DFT results

ZrSSe [P2/m, no. 10] by HISS -> electron effective mass 0.51 m_e
HfGa2 [Cmmm, no. 65], (010)-oriented surface, d_slab = 12.7 Å by PBEsol -> work function 4.01 eV
TiMnSb [P4/nmm, no. 129] by WC -> elastic constant C33 234.7 GPa, elastic constant C44 21.97 GPa, Poisson's ratio (Hill average) 0.333, longitudinal speed of sound in a polycrystal 5.081 km/s, transverse speed of sound in a polycrystal 2.541 km/s, elastic Debye temperature 330.5 K
ζ′-Au5Sn, iron dopant on a tin site, site fraction 1/4 by PBEsol -> spin polarisation near the Fermi level -22.51 %, largest spin moment on one atom 3.207 μB
Mg2Sc2Cu [I4/mmm, no. 139], (110)-oriented surface, d_slab = 9.2 Å by r2SCAN -> density of states within about 0.2 eV of the Fermi level 0.675 states/eV per atom
Al5BN3As3 [P3m1, no. 156], tellurium dopant on an arsenic site (site 3 of 3), site fraction 1/12 by mBEEF -> density of states within about 0.4 eV of the Fermi level 0.103 states/eV per atom
Ni8Ge3Si [Imm2, no. 44], neutral vacancy on the nickel sublattice (site 1 of 5), 36-atom host supercell, chemical potentials taken from the elemental phases by optB86b-vdW (remark: doubtful: it includes the strain energy of another functional's geometry) -> formation energy -0.14 eV
TiTaW [P3m1, no. 156], (11-20)-oriented surface, d_slab = 6.8 Å by r2SCAN -> surface energy 2.66 J/m2
BaLaAgS3 [P21/m, no. 11] by BLYP -> electron effective mass 0.78 m_e
V2AlN [R-3m, no. 166], (11-20)-oriented surface, d_slab = 5.7 Å by PBEsol -> calculated band gap 0.00 eV
Janus SnSSe [P3m1], sheet, 1 layer by rev-vdW-DF2 -> hole mass (harmonic mean over directions) 0.351 m_e
Ti3Ni, thin (001)-oriented layer, thickness: approx. 8 Å by r2SCAN -> work function 4.00 eV
NaN3 (sodium azide) [R-3m, no. 166], oxygen dopant on a nitrogen site (4-fold site), site fraction 1/39 by r²SCAN+D3(BJ)-ATM (remark: doubtful: the cell's symmetry or starting geometry may have kept it from a lower structure) -> substitution energy 1.10 eV
Hf2MoPt [P4/mmm], neutral Pt vacancy, 32-atom cell, from the pure elements by r2SCAN -> formation energy 3.19 eV
Ti2MoAl3, (100) film, about 8 Å thick (on the ordered crystal's own axes), with Ga for the outermost Al by PBEsol -> density of states within about 0.2 eV of the Fermi level 0.570 states/eV per atom
CdHg4Te5 [Imm2, no. 44] by HSE06 -> calculated smallest direct gap 0.178 eV [measured: CdHg4Te5 (alloy, F-43m): band gap = 0.15 eV (295 K, standard empirical value)]
Rh2Pt5 [C2/m], (001) surface, 12.2 Å film by r2SCAN -> density of states within about 0.2 eV of the Fermi level 1.770 states/eV per atom
epsilon-dititanium nitride [P42/mnm, no. 136], hafnium dopant on a titanium site, Hf doping level: 12.5% by r2SCAN -> lattice constant a 4.991 Å, lattice constant c 3.054 Å, mean distance from the doped site to its 3 nearest neighbours 2.174 Å, change in volume per atom 3.323 %
MgCd7Te8 [Fmm2, no. 42], antimony dopant on a tellurium site (site 1 of 4), site fraction 1/24 by MACE-MPA-0 (machine-learned potential) -> substitution energy 1.06 eV
HfSn2S3Se3 [R3] by rVV10 (remark: doubtful: two programs disagree under rVV10) -> hole mass (harmonic mean over directions) 3.402 m_e
Mn3Co [I4/mmm, no. 139] by MACE-MPA-0 (machine-learned potential) -> bulk modulus 143 GPa
Ni9Ge2As [P4/mmm] by r²SCAN+SOC (remark: doubtful: the average over energy may be far from the value at the Fermi level itself, and can even change the other way) -> density of states within about 0.4 eV of the Fermi level 0.642 states/eV per atom
Sc5GeS5 [C2/m, no. 12] by PET-OMat-S (machine-learned potential) -> formation energy -1.74 eV/atom
SrIn2I4 [C2/m, no. 12], (100)-oriented surface, d_slab = 6.1 Å by PBEsol -> ionization potential 5.63 eV